Computed values

Calculations on B3As2Sb in I-4m2 (+2% biaxial strain in the (001) plane) with WC yield a V/N of 15.4 Å^3/atom.

Experiment gives unstrained Mg2GeO4 (Fd-3m) a volume of 10.01 Å³/atom (diffraction). With PET-OMAD-S (machine-learned potential), we obtain for Mg2GeO4 (magnesium orthogermanate) in #227 (-3% [001] uniaxial strain) a V/N of 10.0 Å^3/atom.

With optPBE-vdW, we obtain for Ti2Zn in P-62m a V/N of 16.4 Å^3/atom.

Calculations on chalcopyrite ZnSiP2 in I-42d with vdW-DF2 yield a V/N of 20.5 Å^3/atom.

With SevenNet-l3i5 (machine-learned potential), we obtain for Al3Ir2PdTi3 in #189 a V/N of 15.3 Å^3/atom.

Experimentally, unstrained TaS2 (P63/mmc) has a volume of 19.18 Å³/atom (diffraction). Calculations on 2H-tantalum(IV) sulfide (-1.5% [11-20] uniaxial strain) with r2SCAN+D3(BJ)-ATM yield a V/N of 19.3 Å^3/atom.

With GGA-PBEsol, we obtain for Cd3Mg2STe4 in #160 a V/N of 31.6 Å^3/atom.

Calculations on Pd3Ru3Si4Ta2 in #139 with HSE yield a V/N of 13.8 Å^3/atom.